First-principles data

Pd2TlRbCs2S4 (Cm); DFT-PBEsol; cell volume per atom 26.8 Å³ per atom
BeAgAs (P63/mmc); BEEF-vdW; cell volume per atom 17.4 Å³ per atom
VCu2MgTe4 (I-42m); DFT-HSE06; cell volume per atom 28.9 Å³ per atom
AlBiSe3 (R3m); rVV10; cell volume per atom 25.9 Å³ per atom
CuIr2Y3 (P4/mmm); MACE-MPA-0 (machine-learned potential); cell volume per atom 20.6 Å³ per atom
Ni2PtSc (P4/mmm), at 10 GPa; HSE12; cell volume per atom 13.4 Å³ per atom
FrInTe2 (P63/mmc); DFT-HSE06; cell volume per atom 38.5 Å³ per atom
ordered Al0.6In0.4P0.8Sb0.2 (P1); DFT-PBEsol; cell volume per atom 23.8 Å³ per atom
RuTa2 (P4/mmm); GAM; cell volume per atom 16.7 Å³ per atom
TlMgI3 (P21/m); DFT (LDA); cell volume per atom 34.2 Å³ per atom
ordered YInSe1.5S1.5 (Cm); PET-OMat-S+D3(BJ) (machine-learned potential); cell volume per atom 26.6 Å³ per atom
Ag2ZnSnSe3S (Cm); r2SCAN0; cell volume per atom 25.3 Å³ per atom
ordered K0.5Na0.5BaBr3 (R3), ε_biax = +0.75% in the (0001) plane; optPBE-vdW; cell volume per atom 40.0 Å³ per atom
Pt2Mo-type Ni2Mo (Immm); GAM; cell volume per atom 12.3 Å³ per atom
InV2 (I4/mmm); MS-PBEl; cell volume per atom 15.9 Å³ per atom
Bi4O7 (P-1), ε_biax = -1.5% in the (100) plane; SevenNet-l3i5 (machine-learned potential); cell volume per atom 15.7 Å³ per atom; vs observed: unstrained Bi4O7 (P-1): volume 15.47 Å³/atom (diffraction)
ordered Mg0.5Cd0.25Zn0.25S (P-4m2); DFT-PBEsol; cell volume per atom 22.2 Å³ per atom
ZnRhNiTa (I-4m2); DFT (LDA); cell volume per atom 13.2 Å³ per atom
InGaN2 (R-3m), -0.8% biaxial strain in the (10-10) plane; DFT-r2SCAN; cell volume per atom 10.9 Å³ per atom
pyrophyllite dehydroxylate (Al2Si4O11), uniaxial strain ε = -1.5% along [010]; SevenNet-l3i5+D3(BJ) (machine-learned potential); cell volume per atom 13.0 Å³ per atom; vs observed: unstrained Al2Si4O11 (P-1): volume 13.06 Å³/atom (diffraction)
HfSbBi (P4/nmm); PET-OMat-S (machine-learned potential); cell volume per atom 26.4 Å³ per atom
delafossite AlCuO2 (R-3m), ε_biax = -1% in the (11-20) plane; PET-MAD-S 1.6 (machine-learned potential); cell volume per atom 9.8 Å³ per atom; vs observed: unstrained AlCuO2 (R-3m): volume 10.04 Å³/atom (diffraction)
CdAgICl2 (Cm); DFT-PBEsol; cell volume per atom 28.7 Å³ per atom
La6P2Se3S (C2); PET-OMAD-S (machine-learned potential); cell volume per atom 26.7 Å³ per atom
CoNiZn2 (I4/mmm); DFT-r2SCAN; cell volume per atom 11.4 Å³ per atom
AuCoBa2N (P4/mmm), at 3 GPa; DFT-PBEsol; cell volume per atom 21.6 Å³ per atom
cubic SnRuMn2 (F-43m), ε_biax = -0.5% in the (111) plane; DFT-r2SCAN; cell volume per atom 15.6 Å³ per atom
RbTlIn2Cl4 (P2/m), +3.6% biaxial strain in the (010) plane; OFR2; cell volume per atom 32.9 Å³ per atom
ordered Na0.5Li0.5HSe (P1); DFT-PBEsol; cell volume per atom 20.3 Å³ per atom
TaAlGe (P4/nmm); PET-OMAD-S (machine-learned potential); cell volume per atom 17.3 Å³ per atom
SnGe6C (P3m1); DFT-PBEsol; cell volume per atom 21.3 Å³ per atom
Ag4ScY (C2/m); DFT (LDA); cell volume per atom 18.6 Å³ per atom